DFT results

Within DFT (PBEsol), orthorhombic CuAl<sub>5</sub> [Amm2, no. 38] is found to have a lattice constant a of 4.495 Å, a lattice constant b of 2.835 Å, a lattice constant c of 14.46 Å, a density of 3.577 g/cm³ and a mean distance to the nearest neighbour of 2.720 Å.
orthorhombic Zr<sub>5</sub>TiN<sub>6</sub> [Pmmm, no. 47] (biaxially strained by -3% in the (001) plane) was studied in DFT (r2SCAN), where its lattice constant a equals 3.109 Å, its lattice constant b equals 4.407 Å, its lattice constant c equals 9.833 Å, its density equals 7.248 g/cm³, its mean distance to the nearest neighbour equals 2.201 Å and its shortest distance from Zr to its first shell of neighbours equals 2.203 Å.
In experiments on Cs2TeCl6 (Fm-3m), a = 10.45 Å (J1_1 (K2PtCl6 type)) and the density is 3.51 g/cm³ (cubic). Within DFT (PBE), vacancy-ordered double perovskite cesium tellurium chloride is found to have a lattice constant a of 10.77 Å, a density of 3.226 g/cm³, a mean distance to the nearest neighbour of 2.842 Å, a shortest distance from Te to its first shell of neighbours of 2.566 Å and a longest distance from Te to its first shell of neighbours of 2.566 Å.
rhombohedral Ag<sub>6</sub>CuVF<sub>12</sub> [R-3, no. 148] was studied in PBE+U, where its lattice constant a equals 9.863 Å and its lattice constant c equals 11.21 Å.
Within PBE+U, tetragonal Eu<sub>2</sub>FeGa<sub>8</sub> [P4/mmm, no. 123] is found to have a lattice constant a of 4.369 Å and a lattice constant c of 11.45 Å.
Measurements on Ag (Fm-3m) find a = 4.08 Å (photographic X-ray diffraction) and a density of 10.5 g/cm³ (pure). fcc silver was studied in DFT (PBEsol), where its lattice constant a equals 4.056 Å, its density equals 10.73 g/cm³ and its mean distance to the nearest neighbour equals 2.868 Å.
Within DFT (PBEsol), rhombohedral ZnGeN<sub>2</sub> (zinc germanium nitride) [R3m, no. 160] (under an applied pressure of 5 GPa) is found to have a lattice constant a of 3.153 Å, a lattice constant c of 15.61 Å, a density of 6.155 g/cm³, a mean distance to the nearest neighbour of 1.858 Å, a longest distance from N to its first shell of neighbours of 2.049 Å and a change in volume of -2.820 %.
Measurements on PbSnO3 (phase not stated) find a density of 8.1 g/cm³. PbSnO3 [Amm2] was studied in DFT (PBE), where its lattice constant a equals 4.130 Å, its lattice constant b equals 5.868 Å, its lattice constant c equals 5.928 Å, its density equals 8.643 g/cm³ and its mean distance to the nearest neighbour equals 2.128 Å.